First-principles data

- CaSnO3 (R-3): hybrid DFT (HSE06) lattice thermal conductivity in its best direction at 300 K by the Boltzmann equation in HSE06 13.37 W/(m K)
- BeCoAlO4 (P4_122), temperature: 300: hybrid DFT (HSE06) lattice thermal conductivity in its best direction at 300 K by the Boltzmann equation in HSE06 46.80 W/(m K), mean lattice thermal conductivity with one isotope of each element at 300 K by the Boltzmann equation in HSE06 44.48 W/(m K), share of the heat-carrying phonons' scattering that is by four-phonon collisions at 300 K by the Boltzmann equation in HSE06 1.6 %, free path beyond which half of the heat is carried at 300 K by the Boltzmann equation in HSE06 103.8 nm, lattice thermal conductivity along a at 300 K by the Boltzmann equation in HSE06 43.12 W/(m K), lattice thermal conductivity along b at 300 K by the Boltzmann equation in HSE06 43.12 W/(m K)
- Sr2Bi2O5 (P2_1/m): hybrid DFT (HSE06) lattice thermal conductivity in its best direction at 300 K by the Boltzmann equation in HSE06 3.00 W/(m K)
- TiPdPb (F-43m), temperature: 300: hybrid DFT (HSE06) lattice thermal conductivity in its best direction at 300 K by the Boltzmann equation in HSE06 10.05 W/(m K), mean lattice thermal conductivity with one isotope of each element at 300 K by the Boltzmann equation in HSE06 10.25 W/(m K), share of the heat-carrying phonons' scattering that is by four-phonon collisions at 300 K by the Boltzmann equation in HSE06 8.6 %, free path beyond which half of the heat is carried at 300 K by the Boltzmann equation in HSE06 134.9 nm, lattice thermal conductivity along a at 300 K by the Boltzmann equation in HSE06 10.05 W/(m K), lattice thermal conductivity along b at 300 K by the Boltzmann equation in HSE06 10.05 W/(m K)
- AgAl3As2Se2 (P-4m2): hybrid DFT (HSE06) lattice thermal conductivity in its best direction at 300 K by the Boltzmann equation in HSE06 4.13 W/(m K), share of the lattice thermal conductivity in HSE06 at 300 K that is left in grains of 50 nm 63 %
- Na3In2Hf4N8F (P-3m1), temperature: 300: hybrid DFT (HSE06) lattice thermal conductivity in its best direction at 300 K by the Boltzmann equation in HSE06 13.47 W/(m K), mean lattice thermal conductivity with one isotope of each element at 300 K by the Boltzmann equation in HSE06 9.72 W/(m K), share of the heat-carrying phonons' scattering that is by four-phonon collisions at 300 K by the Boltzmann equation in HSE06 9.2 %, free path beyond which half of the heat is carried at 300 K by the Boltzmann equation in HSE06 17.8 nm, lattice thermal conductivity along a at 300 K by the Boltzmann equation in HSE06 13.47 W/(m K), lattice thermal conductivity along b at 300 K by the Boltzmann equation in HSE06 13.47 W/(m K)
- ScHO (F-43m), temperature: 300: hybrid DFT (HSE06) lattice thermal conductivity in its best direction at 300 K by the Boltzmann equation in HSE06 23.70 W/(m K), mean lattice thermal conductivity with one isotope of each element at 300 K by the Boltzmann equation in HSE06 23.71 W/(m K), share of the heat-carrying phonons' scattering that is by four-phonon collisions at 300 K by the Boltzmann equation in HSE06 5.5 %, free path beyond which half of the heat is carried at 300 K by the Boltzmann equation in HSE06 35.5 nm, lattice thermal conductivity along a at 300 K by the Boltzmann equation in HSE06 23.70 W/(m K), lattice thermal conductivity along b at 300 K by the Boltzmann equation in HSE06 23.70 W/(m K)
- CuPtF6 (P-1), temperature: 300: hybrid DFT (HSE06) (remark: without scattering by spins) lattice thermal conductivity in its best direction at 300 K by the Boltzmann equation in HSE06 3.40 W/(m K), mean lattice thermal conductivity with one isotope of each element at 300 K by the Boltzmann equation in HSE06 2.65 W/(m K), lattice thermal conductivity along a at 300 K by the Boltzmann equation in HSE06 2.31 W/(m K), lattice thermal conductivity along b at 300 K by the Boltzmann equation in HSE06 2.25 W/(m K), lattice thermal conductivity along c at 300 K by the Boltzmann equation in HSE06 2.45 W/(m K)
- calcite-type scandium borate, temperature: 300, grain: 20: hybrid DFT (HSE06) lattice thermal conductivity in its best direction at 300 K by the Boltzmann equation in HSE06 18.76 W/(m K), mean lattice thermal conductivity with one isotope of each element at 300 K by the Boltzmann equation in HSE06 18.61 W/(m K), share of the heat-carrying phonons' scattering that is by four-phonon collisions at 300 K by the Boltzmann equation in HSE06 4.8 %, free path beyond which half of the heat is carried at 300 K by the Boltzmann equation in HSE06 31.6 nm, lattice thermal conductivity along a at 300 K by the Boltzmann equation in HSE06 18.76 W/(m K), lattice thermal conductivity along b at 300 K by the Boltzmann equation in HSE06 18.76 W/(m K) [lab value: thermal conductivity 23 W/(m K) (along c, 300 K, absolute steady-state longitudinal heat flow)]
- γ′-vanadium(V) oxide, temperature: 300: hybrid DFT (HSE06) lattice thermal conductivity in its best direction at 300 K by the Boltzmann equation in HSE06 2.43 W/(m K), mean lattice thermal conductivity with one isotope of each element at 300 K by the Boltzmann equation in HSE06 1.49 W/(m K), share of the heat-carrying phonons' scattering that is by four-phonon collisions at 300 K by the Boltzmann equation in HSE06 33.8 %, free path beyond which half of the heat is carried at 300 K by the Boltzmann equation in HSE06 1.8 nm, lattice thermal conductivity along a at 300 K by the Boltzmann equation in HSE06 0.91 W/(m K), lattice thermal conductivity along b at 300 K by the Boltzmann equation in HSE06 2.43 W/(m K) [lab value: V2O5 (Pmmn): thermal conductivity 4.4 W/(m K) (298 K)]
- Mg2BN2Br (P-6m2), temperature: 300: hybrid DFT (HSE06) lattice thermal conductivity in its best direction at 300 K by the Boltzmann equation in HSE06 10.12 W/(m K), mean lattice thermal conductivity with one isotope of each element at 300 K by the Boltzmann equation in HSE06 8.74 W/(m K), share of the heat-carrying phonons' scattering that is by four-phonon collisions at 300 K by the Boltzmann equation in HSE06 17.5 %, free path beyond which half of the heat is carried at 300 K by the Boltzmann equation in HSE06 9.8 nm, lattice thermal conductivity along a at 300 K by the Boltzmann equation in HSE06 10.12 W/(m K), lattice thermal conductivity along b at 300 K by the Boltzmann equation in HSE06 10.12 W/(m K)
- HfSnO4 (P2/c), temperature: 300: hybrid DFT (HSE06) lattice thermal conductivity in its best direction at 300 K by the Boltzmann equation in HSE06 18.70 W/(m K), mean lattice thermal conductivity with one isotope of each element at 300 K by the Boltzmann equation in HSE06 16.55 W/(m K), share of the heat-carrying phonons' scattering that is by four-phonon collisions at 300 K by the Boltzmann equation in HSE06 2.6 %, free path beyond which half of the heat is carried at 300 K by the Boltzmann equation in HSE06 76.2 nm, lattice thermal conductivity along a at 300 K by the Boltzmann equation in HSE06 17.35 W/(m K), lattice thermal conductivity along b at 300 K by the Boltzmann equation in HSE06 13.29 W/(m K)
- X1-neodymium monosilicate, temperature: 300: hybrid DFT (HSE06) lattice thermal conductivity in its best direction at 300 K by the Boltzmann equation in HSE06 4.00 W/(m K), mean lattice thermal conductivity with one isotope of each element at 300 K by the Boltzmann equation in HSE06 3.41 W/(m K), share of the heat-carrying phonons' scattering that is by four-phonon collisions at 300 K by the Boltzmann equation in HSE06 5.2 %, free path beyond which half of the heat is carried at 300 K by the Boltzmann equation in HSE06 34.1 nm, lattice thermal conductivity along a at 300 K by the Boltzmann equation in HSE06 3.37 W/(m K), lattice thermal conductivity along b at 300 K by the Boltzmann equation in HSE06 2.82 W/(m K) [lab value: thermal conductivity 2.26 W/(m K) (polycrystal, 295 K, hot disk)]
- CuCdPt2O6 (Cmmm), temperature: 300: hybrid DFT (HSE06) (remark: without scattering by spins, k-mesh untested) lattice thermal conductivity in its best direction at 300 K by the Boltzmann equation in HSE06 53.06 W/(m K), mean lattice thermal conductivity with one isotope of each element at 300 K by the Boltzmann equation in HSE06 35.30 W/(m K), lattice thermal conductivity along a at 300 K by the Boltzmann equation in HSE06 28.79 W/(m K), lattice thermal conductivity along b at 300 K by the Boltzmann equation in HSE06 21.12 W/(m K), lattice thermal conductivity along c at 300 K by the Boltzmann equation in HSE06 53.06 W/(m K)
- LaMoO3 (Pnma), temperature: 300: hybrid DFT (HSE06) (remark: without scattering by spins) lattice thermal conductivity in its best direction at 300 K by the Boltzmann equation in HSE06 5.65 W/(m K), mean lattice thermal conductivity with one isotope of each element at 300 K by the Boltzmann equation in HSE06 5.39 W/(m K), lattice thermal conductivity along a at 300 K by the Boltzmann equation in HSE06 5.65 W/(m K), lattice thermal conductivity along b at 300 K by the Boltzmann equation in HSE06 5.43 W/(m K), lattice thermal conductivity along c at 300 K by the Boltzmann equation in HSE06 4.93 W/(m K)
- boron suboxide (B6O) (R-3m), temperature: 300, grain: 20: hybrid DFT (HSE06) lattice thermal conductivity in its best direction at 300 K by the Boltzmann equation in HSE06 290.47 W/(m K), mean lattice thermal conductivity with one isotope of each element at 300 K by the Boltzmann equation in HSE06 306.10 W/(m K), share of the heat-carrying phonons' scattering that is by four-phonon collisions at 300 K by the Boltzmann equation in HSE06 0.8 %, free path beyond which half of the heat is carried at 300 K by the Boltzmann equation in HSE06 810.7 nm, lattice thermal conductivity along a at 300 K by the Boltzmann equation in HSE06 290.47 W/(m K), lattice thermal conductivity along b at 300 K by the Boltzmann equation in HSE06 290.47 W/(m K)
- NiPtO3 (R3c), temperature: 300: hybrid DFT (HSE06) (remark: without scattering by spins) lattice thermal conductivity in its best direction at 300 K by the Boltzmann equation in HSE06 47.85 W/(m K), mean lattice thermal conductivity with one isotope of each element at 300 K by the Boltzmann equation in HSE06 45.19 W/(m K), lattice thermal conductivity along a at 300 K by the Boltzmann equation in HSE06 42.89 W/(m K), lattice thermal conductivity along b at 300 K by the Boltzmann equation in HSE06 42.89 W/(m K), lattice thermal conductivity along c at 300 K by the Boltzmann equation in HSE06 47.85 W/(m K)
- Mg2Si5N8 (Cc): hybrid DFT (HSE06) lattice thermal conductivity in its best direction at 300 K by the Boltzmann equation in HSE06 13.75 W/(m K)
- CaCeCu2O4 (C2/m), temperature: 300, grain: 50: hybrid DFT (HSE06) lattice thermal conductivity in its best direction at 300 K by the Boltzmann equation in HSE06 18.33 W/(m K), mean lattice thermal conductivity with one isotope of each element at 300 K by the Boltzmann equation in HSE06 12.65 W/(m K), share of the heat-carrying phonons' scattering that is by four-phonon collisions at 300 K by the Boltzmann equation in HSE06 7.1 %, free path beyond which half of the heat is carried at 300 K by the Boltzmann equation in HSE06 94.8 nm, lattice thermal conductivity along a at 300 K by the Boltzmann equation in HSE06 18.09 W/(m K), lattice thermal conductivity along b at 300 K by the Boltzmann equation in HSE06 10.76 W/(m K)
- MoGeAs (C2/m), temperature: 300: hybrid DFT (HSE06) (remark: without scattering by electrons; metallic, and in good metals electrons carry most of the heat; the lattice part leaves out scattering by electrons, so may be too high) lattice thermal conductivity in its best direction at 300 K by the Boltzmann equation in HSE06 19.19 W/(m K), mean lattice thermal conductivity with one isotope of each element at 300 K by the Boltzmann equation in HSE06 19.37 W/(m K), lattice thermal conductivity along a at 300 K by the Boltzmann equation in HSE06 19.18 W/(m K), lattice thermal conductivity along b at 300 K by the Boltzmann equation in HSE06 19.03 W/(m K), lattice thermal conductivity along c at 300 K by the Boltzmann equation in HSE06 15.66 W/(m K)
- molybdenite (molybdenum disulphide) (P6_3/mmc), temperature: 300: HSE06+D3 lattice thermal conductivity in its best direction at 300 K by the Boltzmann equation in HSE06 113.73 W/(m K), mean lattice thermal conductivity with one isotope of each element at 300 K by the Boltzmann equation in HSE06 96.11 W/(m K), share of the heat-carrying phonons' scattering that is by four-phonon collisions at 300 K by the Boltzmann equation in HSE06 1.5 %, free path beyond which half of the heat is carried at 300 K by the Boltzmann equation in HSE06 161.8 nm, lattice thermal conductivity along a at 300 K by the Boltzmann equation in HSE06 113.73 W/(m K), lattice thermal conductivity along b at 300 K by the Boltzmann equation in HSE06 113.73 W/(m K) [lab value: thermal conductivity 105 W/(m K) (in the basal plane, 295 K, beam-offset time-domain thermoreflectance)]
- tantala (Ta2O5) (Pmmn): hybrid DFT (HSE06) lattice thermal conductivity in its best direction at 300 K by the Boltzmann equation in HSE06 18.96 W/(m K)
- matlockite-type yttrium oxychloride, temperature: 300: hybrid DFT (HSE06) lattice thermal conductivity in its best direction at 300 K by the Boltzmann equation in HSE06 5.51 W/(m K), mean lattice thermal conductivity with one isotope of each element at 300 K by the Boltzmann equation in HSE06 4.11 W/(m K), share of the heat-carrying phonons' scattering that is by four-phonon collisions at 300 K by the Boltzmann equation in HSE06 13.5 %, free path beyond which half of the heat is carried at 300 K by the Boltzmann equation in HSE06 4.0 nm, lattice thermal conductivity along a at 300 K by the Boltzmann equation in HSE06 5.51 W/(m K), lattice thermal conductivity along b at 300 K by the Boltzmann equation in HSE06 5.51 W/(m K)
- BeB2O4 (I-4), temperature: 300, grain: 20: hybrid DFT (HSE06) lattice thermal conductivity in its best direction at 300 K by the Boltzmann equation in HSE06 174.05 W/(m K), mean lattice thermal conductivity with one isotope of each element at 300 K by the Boltzmann equation in HSE06 157.44 W/(m K), share of the heat-carrying phonons' scattering that is by four-phonon collisions at 300 K by the Boltzmann equation in HSE06 1.4 %, free path beyond which half of the heat is carried at 300 K by the Boltzmann equation in HSE06 140.0 nm, lattice thermal conductivity along a at 300 K by the Boltzmann equation in HSE06 140.98 W/(m K), lattice thermal conductivity along b at 300 K by the Boltzmann equation in HSE06 140.98 W/(m K)
- Bi3ZnGe3As5O24 (P3), temperature: 300: hybrid DFT (HSE06) lattice thermal conductivity in its best direction at 300 K by the Boltzmann equation in HSE06 6.04 W/(m K), mean lattice thermal conductivity with one isotope of each element at 300 K by the Boltzmann equation in HSE06 4.80 W/(m K), share of the heat-carrying phonons' scattering that is by four-phonon collisions at 300 K by the Boltzmann equation in HSE06 8.3 %, free path beyond which half of the heat is carried at 300 K by the Boltzmann equation in HSE06 10.2 nm, lattice thermal conductivity along a at 300 K by the Boltzmann equation in HSE06 6.04 W/(m K), lattice thermal conductivity along b at 300 K by the Boltzmann equation in HSE06 6.04 W/(m K)
- Sc2PdB3C3Bi (R3), temperature: 300: hybrid DFT (HSE06) lattice thermal conductivity in its best direction at 300 K by the Boltzmann equation in HSE06 27.69 W/(m K), mean lattice thermal conductivity with one isotope of each element at 300 K by the Boltzmann equation in HSE06 24.84 W/(m K), share of the heat-carrying phonons' scattering that is by four-phonon collisions at 300 K by the Boltzmann equation in HSE06 4.8 %, free path beyond which half of the heat is carried at 300 K by the Boltzmann equation in HSE06 23.5 nm, lattice thermal conductivity along a at 300 K by the Boltzmann equation in HSE06 27.69 W/(m K), lattice thermal conductivity along b at 300 K by the Boltzmann equation in HSE06 27.69 W/(m K)
- Ni6SiO8 (Fm-3m), temperature: 300: hybrid DFT (HSE06) (remark: without scattering by spins) lattice thermal conductivity in its best direction at 300 K by the Boltzmann equation in HSE06 15.31 W/(m K), mean lattice thermal conductivity with one isotope of each element at 300 K by the Boltzmann equation in HSE06 15.56 W/(m K), lattice thermal conductivity along a at 300 K by the Boltzmann equation in HSE06 15.31 W/(m K), lattice thermal conductivity along b at 300 K by the Boltzmann equation in HSE06 15.31 W/(m K), lattice thermal conductivity along c at 300 K by the Boltzmann equation in HSE06 15.31 W/(m K)
- NaGaGeAs2 (R3m), temperature: 300: hybrid DFT (HSE06) lattice thermal conductivity in its best direction at 300 K by the Boltzmann equation in HSE06 5.91 W/(m K), mean lattice thermal conductivity with one isotope of each element at 300 K by the Boltzmann equation in HSE06 4.45 W/(m K), share of the heat-carrying phonons' scattering that is by four-phonon collisions at 300 K by the Boltzmann equation in HSE06 18.0 %, free path beyond which half of the heat is carried at 300 K by the Boltzmann equation in HSE06 21.8 nm, lattice thermal conductivity along a at 300 K by the Boltzmann equation in HSE06 5.91 W/(m K), lattice thermal conductivity along b at 300 K by the Boltzmann equation in HSE06 5.91 W/(m K)
- BeB2CN4 (I-42m), temperature: 300, grain: 20: hybrid DFT (HSE06) lattice thermal conductivity in its best direction at 300 K by the Boltzmann equation in HSE06 625.14 W/(m K), mean lattice thermal conductivity with one isotope of each element at 300 K by the Boltzmann equation in HSE06 770.27 W/(m K), share of the heat-carrying phonons' scattering that is by four-phonon collisions at 300 K by the Boltzmann equation in HSE06 0.7 %, free path beyond which half of the heat is carried at 300 K by the Boltzmann equation in HSE06 352.3 nm, lattice thermal conductivity along a at 300 K by the Boltzmann equation in HSE06 608.58 W/(m K), lattice thermal conductivity along b at 300 K by the Boltzmann equation in HSE06 608.58 W/(m K)
- HoIr3O6 (C2/m), temperature: 300: hybrid DFT (HSE06) lattice thermal conductivity in its best direction at 300 K by the Boltzmann equation in HSE06 35.93 W/(m K), mean lattice thermal conductivity with one isotope of each element at 300 K by the Boltzmann equation in HSE06 23.31 W/(m K), share of the heat-carrying phonons' scattering that is by four-phonon collisions at 300 K by the Boltzmann equation in HSE06 5.5 %, free path beyond which half of the heat is carried at 300 K by the Boltzmann equation in HSE06 41.5 nm, lattice thermal conductivity along a at 300 K by the Boltzmann equation in HSE06 35.93 W/(m K), lattice thermal conductivity along b at 300 K by the Boltzmann equation in HSE06 26.97 W/(m K)
- dolomite-type BaSn(BO3)2: hybrid DFT (HSE06) lattice thermal conductivity in its best direction at 300 K by the Boltzmann equation in HSE06 5.53 W/(m K)
- Al2CS (P-3m1), temperature: 300: HSE06+D3 lattice thermal conductivity in its best direction at 300 K by the Boltzmann equation in HSE06 116.56 W/(m K), mean lattice thermal conductivity with one isotope of each element at 300 K by the Boltzmann equation in HSE06 80.93 W/(m K), share of the heat-carrying phonons' scattering that is by four-phonon collisions at 300 K by the Boltzmann equation in HSE06 3.5 %, free path beyond which half of the heat is carried at 300 K by the Boltzmann equation in HSE06 311.8 nm, lattice thermal conductivity along a at 300 K by the Boltzmann equation in HSE06 116.56 W/(m K), lattice thermal conductivity along b at 300 K by the Boltzmann equation in HSE06 116.56 W/(m K)